DFT (PBE) gives perovskite calcium ferrate(IV) (space group Pnma) a volume per atom of 11 Å3/atom.
DFT (r2SCAN) gives NbTaNaKO6 (space group R-3) a volume per atom of 14 Å3/atom.
DFT (r2SCAN) gives titanium tin boride (Ti2SnB) (space group P-6m2) a volume per atom of 16 Å3/atom.
DFT (r2SCAN) predicts that UBC (space group Pnma) has a volume per atom of 12 Å3/atom.
DFT (r2SCAN) gives BaSrO2 (space group P-6m2) a volume per atom of 19 Å3/atom.
DFT (PBE) gives Cr5TlTe6Se2 (space group C2/m) a volume per atom of 26 Å3/atom.
DFT (r2SCAN) predicts that KAgMoS4 (space group I-4) has a volume per atom of 27 Å3/atom.
r2SCAN+rVV10 predicts that monoclinic potassium hexabromostannate has a volume per atom of 32 Å3/atom.
DFT (PBE) predicts that intermetallic YMgCo4 (space group F-43m) has a volume per atom of 14 Å3/atom.
Experimentally, Cu2S (P43212) has a volume of 15.02 Å³/atom (diffraction). r2SCAN+rVV10 gives cuprous sulfide (space group Cmcm) a volume per atom of 16 Å3/atom.
r2SCAN+rVV10 predicts that cesium potassium silver telluride (CsKAg3Te4) (space group I4/mmm) (spin-paired calculation) has a volume per atom of 31 Å3/atom.
DFT (PBE) gives Cs2SrAuBi (space group P4/nmm) a volume per atom of 48 Å3/atom.
r2SCAN+U gives La4NiMn3O12 (space group R-3) a volume per atom of 12 Å3/atom.
DFT (r2SCAN) predicts that intermetallic LaPd3Ga2 (space group P6/mmm) has a volume per atom of 18 Å3/atom.
DFT (r2SCAN) gives magnesium iridium boride (MgIr5B4) (space group Cmmm) a volume per atom of 13 Å3/atom.
r2SCAN+rVV10 predicts that sodium calcium iron phosphide (NaCaFe4P4) (space group P4/mmm) (spin-paired calculation) has a volume per atom of 14 Å3/atom.
r2SCAN+rVV10 predicts that strontium mercury selenide (SrHgSe2) (space group Pmc21) has a volume per atom of 28 Å3/atom.
DFT (r2SCAN) gives intermetallic Ru2GaAl3 (space group C2) a volume per atom of 14 Å3/atom.
r2SCAN+rVV10 predicts that LiTl3Br6 (space group Fm-3m) has a volume per atom of 30 Å3/atom.
DFT (PBE) gives intermetallic MnPd2Zn (space group I4/mmm) a volume per atom of 15 Å3/atom.
DFT (r2SCAN) gives Cs2TlAgCl6 (space group Fm-3m) a volume per atom of 30 Å3/atom.
DFT (r2SCAN) predicts that KLa(CO3)2 (space group P-421m) has a volume per atom of 16 Å3/atom.
DFT (r2SCAN) predicts that osmium zirconium silicide (Os2ZrSi) (space group Fm-3m) has a volume per atom of 15 Å3/atom.
Measurements on Sr3SiO5 (P4/ncc) find a volume of 14.32 Å³/atom (diffraction). DFT (PBE) predicts that Sr3SiO5 (space group I4/mcm) has a volume per atom of 15 Å3/atom.
DFT (r2SCAN) predicts that Rb2C3O7 (space group P21) has a volume per atom of 17 Å3/atom.
As measured, Rb2S (Fm-3m) has a volume of 37.31 Å³/atom (diffraction). r2SCAN+rVV10 predicts that rubidium sulphide (space group P-62m) has a volume per atom of 34 Å3/atom.
DFT (r2SCAN) predicts that barium titanium vanadium fluoride (BaTiVF7) (space group Cc) has a volume per atom of 14 Å3/atom.
DFT (PBE) predicts that cesium metaphosphate (space group Cmc21) has a volume per atom of 21 Å3/atom.
DFT (r2SCAN) predicts that Zn3Cs2N2S (space group Cm) has a volume per atom of 24 Å3/atom.
r2SCAN+rVV10 predicts that rubidium copper bromide (RbCuBr3) (space group I4/mcm) has a volume per atom of 28 Å3/atom.
As measured, GdMgPt (P-62m) has a volume of 21.44 Å³/atom (diffraction). DFT (PBE) gives intermetallic GdMgPt (space group P-62m) a volume per atom of 22 Å3/atom.
r2SCAN+D4 gives Si2H2S3 (space group P-421c) a volume per atom of 19 Å3/atom.